Computed values

With r2SCAN, we obtain for CuAu-ordered CuAlS2 a cell volume per atom of 18.3 Å^3/atom. As measured, CuAlS2 (I-42d) has a volume of 18.57 Å³/atom (diffraction).

With r2SCAN+rVV10, we obtain for trigonal BiInNbTe5 (P3) a cell volume per atom of 32.5 Å^3/atom.